Computed values

r2SCAN meta-GGA gives wurtz-stannite Li2CdSiS4 a density of 2.84 g/cm³, an energy above competing phases of -31 meV/atom and a cohesive energy of 3.72 eV/atom. Experimentally, it has a density of 2.88 g/cm³ (orthorhombic, X-ray density).

HSE06 hybrid DFT gives CdSiSb2 [I-42d] a theoretical band gap of 0.94 eV.

r2SCAN meta-GGA predicts that the rhenium germanide ReGe2 [C2/m] has a magnetic moment of 0.00 μB per atom.

r2SCAN meta-GGA predicts that a neutral oxygen-site vacancy (VO) in niobium oxide Nb4O5 [Cmmm] has a change of the net moment by a vacancy of 0.00 μB.

the study of doping limits (r2SCAN, against HSE06's band edges) predicts that Ag2CdSiSeS3 [Cm] has a n-type doping limit below the conduction-band bottom of 0.77 eV and a p-type doping limit above the valence-band top of 0.26 eV.

r2SCAN meta-GGA gives the Y-Fe-Co compound Y2Fe2Co15 [R-3m] a mean energy of a set of vacancies of 1.81 eV.

the study of a defect (r2SCAN+rVV10, along one configuration coordinate) predicts that C on S's site in HgCd2S3 [Cc] has a defect's Huang-Rhys factor of 251.2.

r2SCAN's harmonic phonons, and in part a learned potential's expansion of a structure that it relaxed and DFT didn't predicts that Ga2SiTe [I-42d] has a zero-point shift of the gap, with r2SCAN's phonons of -39 meV, a shift of the gap at 300 K from the static crystal's, with r2SCAN's phonons of -105 meV and a change of the gap with temperature near 300 K, with r2SCAN's phonons of -0.313 meV/K.

r2SCAN+rVV10 gives the copper scandium selenide CuScSe2 [C2/m] a shear modulus of 35 GPa and a Young's modulus of 88 GPa.

HSE06 hybrid DFT gives the potassium magnesium arsenide KMgAs [P4/nmm] a theoretical least direct gap of 2.07 eV.

r2SCAN meta-GGA predicts that the Ho-Tl compound HoTl3 [Pm-3m] (NM calculation) has a volume of 26.1 Å³ per atom. As measured, HoTl3 (Pm-3m) has a volume of 25.40 Å³/atom (diffraction).

r2SCAN meta-GGA gives the (110) surface plane of praseodymium aluminum nitride Pr3AlN [Pm-3m] (remark: perhaps lowered by a distortion) a surface energy of 1.10 J/m².